Calculated properties

crystal  space group  system  measured  theory  remark  result
AlB7P8  Pmm2  -  -  TPSS  -  computed energy gap 0.0 eV
BaAlGe  P-6m2  +2.25% biaxial strain in the (0001) plane  -  DFT-PBEsol  without LO-TO splitting  top zone-centre optical mode 309 cm-1
trigonal MgNi₂O₃  P-3m1, trigonal  -1% (0001) biaxial strain  -  PET-OMat-S (machine-learned potential)  -  energy relative to the unstrained structure 2.036 meV per atom; average in-plane normal stress (+ tensile, − compressive) -3.456 GPa
TiRu2Al  P4/mmm  +3% uniaxial strain along [001]  -  DFT-PBE  -  volume 14 Å3/atom
hexagonal Hf₂V  P-6m2, hexagonal  -  -  SevenNet-0 (machine-learned potential)  -  VRH shear modulus G 20.50 GPa; Hill Young's modulus E_H 57.77 GPa; second-order elastic constant C11 135.8 GPa; second-order elastic constant C12 99.09 GPa; second-order elastic constant C13 79.64 GPa; second-order elastic constant C33 163.8 GPa
WC-type hafnium nitride  -  -  HfN (B1, Fm-3m): formation enthalpy = -88.2 kcal/mol, or -1.91 eV/atom (298 K)  DFT-r2SCAN  -  formation energy per atom -1.6 eV atom⁻¹
dhcp cobalt  -  -  Co (Fm-3m): volume = 11.17 Å³/atom (diffraction)  DFT-PBEsol  -  volume 10 Å3/atom
CuPt-ordered AsGa₂P  -  -  -  PET-OMAD-S (machine-learned potential)  -  min. optical phonon freq. at Γ (imag. as negative) 64.86 cm-1
tetragonal BaIn₂  P4/nmm, tetragonal  uniaxially strained by -4.5% along [110]  -  DFT-PBEsol  -  lattice constant a 4.825 Å; unit cell dimension c 8.331 Å; mass density 6.289 g cm⁻³; average distance from each atom to its closest neighbor 3.176 Å; shortest bond length from In to its first coordination sphere 3.041 Å; longest In–X distance (X = first-shell neighbor) 3.041 Å
monoclinic CoFe₅Mn  Cm, monoclinic  +0.5% (100) biaxial strain  -  DFT-PBE  -  volume 12 Å3/atom
orthorhombic GeSi₃W₂  Cmmm, orthorhombic  at 7.5 GPa  -  DFT-r2SCAN  -  density of states within about 0.4 eV of the Fermi energy 0.112 states/eV per atom
AgI  Fm-3m  -  AgI (phase not stated): formation enthalpy = -61.84 kJ/mol, or -0.3205 eV/atom (298 K)  DFT-PBEsol  -  formation energy per atom -0.3 eV atom⁻¹
orthorhombic SSeSn₂  Pmm2, orthorhombic  +1.5% [001] uniaxial strain, lateral dimensions fixed  -  DFT-PBE  -  energy relative to the unstrained structure 0.854 meV per atom; uniaxial normal stress (compression negative) 0.679 GPa
alpha-quartz silica  -  +1% (0001) biaxial strain  SiO2 (amorphous): electron mass = 0.5 m_e (film, tunnelling effective mass, thermally grown thin oxide, Fowler-Nordheim tunnelling)  DFT-r2SCAN  doubtful: the differences between the cells may be largely numerical noise or rounding  effective mass of electrons 0.50 m₀
cubic GeSi₇  P-43m, cubic  uniaxially strained by -2% along [111]  -  MACE-MPA-0 (machine-learned potential)  -  volume 21 Å3/atom
hexagonal CoRu₂  P-62m, hexagonal  -  -  DFT-PBE  -  density of states within about 0.2 eV of the Fermi energy 1.247 states/eV per atom
monoclinic NaNiO₂Tl  P2₁/c, monoclinic  -  -  PBE+U  -  formation energy per atom -1.1 eV atom⁻¹
Mg3Zn5O8  P3m1  +1% uniaxial strain along [1-100]  -  HSE06@PBE  -  computed energy gap 2.9 eV
paraelectric lithium niobate  -  at 10 GPa  LiNbO3 (R3c) at ambient pressure: optical gap = 3.7 eV (single crystal)  DFT-PBE  -  computed energy gap 2.7 eV
L10 FeNi  P4/mmm, tetragonal  -1% (001) biaxial strain  unstrained Fe0.5Ni0.5 (alloy, Fm-3m): saturation moment per atom = 1.69 μB (experimental value quoted from Swartzendruber et al.)  DFT (LDA)  -  magnetic moment 1.5 μ_B/atom
monoclinic CdGeO₄Zn₂  Pm, monoclinic  -  -  MACE-MPA-0 (machine-learned potential)  without LO-TO splitting  top zone-centre optical mode 550 cm-1
Mo₂S₄Se₂V  -  nanosheet  -  DFT-r2SCAN  -  density of states within about 0.2 eV of the Fermi energy 0.451 states/eV per atom
CsCl-type silver chloride  -  -  AgCl (Fm-3m): volume = 21.33 Å³/atom (diffraction)  PET-OMAD-S+D3(BJ) (machine-learned potential)  -  volume 18 Å3/atom
monoclinic Ge₂NbSi₂Zr  C2, monoclinic  -  -  optB88-vdW  -  density of states within about 0.2 eV of the Fermi energy 0.301 states/eV per atom
tetragonal AlCdTe₄Tl  I-4, tetragonal  -  -  HSE06@PBE  -  computed energy gap 1.0 eV
Cd2Sn2AsP3  Fmm2  -  -  DFT-r2SCAN  -  relative energy E_rel (reference: C2 ordering) 24.61 meV per atom
tetragonal HZO (HfZrO₄)  P-4m2, tetragonal  -  -  DFT-r2SCAN  without LO-TO splitting  top zone-centre optical mode 666 cm-1
tetragonal CdPPt₂Y  P4/nmm, tetragonal  fixed YPt₂InP cell  -  DFT (LDA)  -  density of states within about 0.2 eV of the Fermi energy 0.468 states/eV per atom
CuAuTe2  R-3m  -  -  DFT-PBEsol  without LO-TO splitting  top zone-centre optical mode 146 cm-1
hexagonal CoFe  P-6m2, hexagonal  uniaxially strained by -1% along [0001]  -  DFT (LDA)  doubtful  density of states within about 0.2 eV of the Fermi energy 1.840 states/eV per atom; average v_F 2.427 10⁵ m/s; energy relative to the unstrained structure 1.401 meV per atom; uniaxial normal stress (compression negative) -6.216 GPa
monoclinic CGe₄Si₃  Cm, monoclinic  -3.6% (001) biaxial strain  -  DFT-r2SCAN  -  longest Si–X distance (X = first-shell neighbor) 2.387 Å; lattice strain perpendicular to the (001) planes 2.398 %
tetragonal BaHf₂O₆Sr  P4/mmm, tetragonal  +1% (001) biaxial strain  -  DFT-PBE  -  effective mass of electrons 0.49 m₀